DFT results

MnP-type NiSi (Pnma) by MACE-MPA-0 (machine-learned potential) => ΔE$_{f}$ -0.51 eV per atom [measured: formation enthalpy = -89.6 kJ/mol (298 K)]
rhombohedral SrCa$_{3}$Rh$_{6}$Mg$_{2}$ (#160) by rev-vdW-DF2 (remark: doubtful: it includes the strain energy of another functional's geometry) => ΔE$_{f}$ -0.38 eV per atom
trigonal BaV$_{2}$PdO$_{8}$ (#147), ε$_{biax}$ = +1% in the (11$\bar{2}$0) plane by r²SCAN => theoretical lowest direct bandgap 2.191 eV
cubic LiSbF$_{6}$ (#225) by LDA => average volume per atom 13.9 Å^3/atom
cubic Mn$_{2}$CoSn (#216) by LDA => average volume per atom 12.5 Å^3/atom
Pt2Mo-type VNi$_{2}$ by r²SCAN (remark: without LO-TO splitting) => highest optical phonon frequency at Γ 280 cm^-1
cubic Ti$_{7}$Ge (#200) by MACE-MPA-0 (machine-learned potential) => ΔE$_{f}$ -0.16 eV per atom
monoclinic In$_{3}$GaAlAs$_{5}$ (#8), under 4 GPa pressure by vdW-DF3-opt2 => theoretical electronic band gap 0.28 eV
LiRhPdZn (F-43m) by PBEsol => stiffness matrix element C44 79.59 GPa, polycrystalline Poisson's ratio ν (Hill average) 0.330, polycrystalline longitudinal sound velocity 4.880 km s⁻¹, transverse sound velocity v$_{t}$ of the polycrystalline aggregate 2.460 km s⁻¹, Debye temperature Θ$_{D}$ from the average sound velocity 350.2 K
cubic InGa$_{2}$ (#227) by r²SCAN => electronic density of states near the Fermi level (within about 0.2 eV) 0.415 states/eV per atom
tetragonal NbPt$_{2}$Al$_{3}$ (#123) by TM => ΔE$_{f}$ -0.71 eV per atom
La2AuGe (Amm2) by PBEsol => average volume per atom 26.6 Å^3/atom
α-PbBiVO$_{5}$ by r²SCAN (remark: without LO-TO splitting) => highest optical phonon frequency at Γ 868 cm^-1
orthorhombic BaCaCdP$_{2}$ (#36) by PET-MAD-S 1.6 (machine-learned potential) => bulk modulus 47 GPa
orthorhombic HfTi$_{2}$PtAu$_{2}$Al$_{3}$ (#38) by PBEsol (remark: doubtful) => intrinsic resistivity at 300 K 74.3 μΩ-cm
orthorhombic NiPdAgIn (#47) by PBEsol => Debye temperature Θ$_{D}$ from the average sound velocity 318.4 K
cubic CdAu$_{2}$Sn (#225) by PBEsol => direction-averaged resistivity scaling figure of merit (ρ$_{0λ}$) 8.664 10⁻¹⁶ Ω m²
TiSe2 (Pbca) by r²SCAN => theoretical lowest direct bandgap 0.301 eV [measured: TiSe2 (P-3c1): band gap = 0.09 eV (film, 3 layers, 10 K, ARPES)]
orthorhombic BaLaAgS$_{3}$ (#63) by PBEsol (remark: without LO-TO splitting) => highest optical phonon frequency at Γ 270 cm^-1
orthorhombic VCrB$_{2}$ (#38), under 10 GPa pressure by HSE06 (remark: without LO-TO splitting) => highest optical phonon frequency at Γ 836 cm^-1
tetragonal Pb$_{4}$SnTe$_{5}$ (#139) by optB88-vdW => harmonic average of the effective mass of holes over crystal directions 0.113 mₑ
monoclinic K$_{2}$Li$_{2}$ThO$_{4}$ (#12), ε$_{biax}$ = -2.25% in the (001) plane by M08-SO => theoretical lowest direct bandgap 7.088 eV
cubic AlAs (#205) by GFN1-xTB (tight binding) (remark: without LO-TO splitting) => highest optical phonon frequency at Γ 339 cm^-1 [measured: AlAs (zinc blende, F-43m): highest zone-centre phonon = 363 cm⁻¹ (Raman)]
monoclinic SrRu$_{2}$S$_{4}$O$_{2}$ (#5), ε$_{biax}$ = +1% in the (001) plane by MACE-MPA-0 (machine-learned potential) (remark: doubtful: it relaxed to a cell whose proportions differ from the given one's by over 8%) => average volume per atom 19.3 Å^3/atom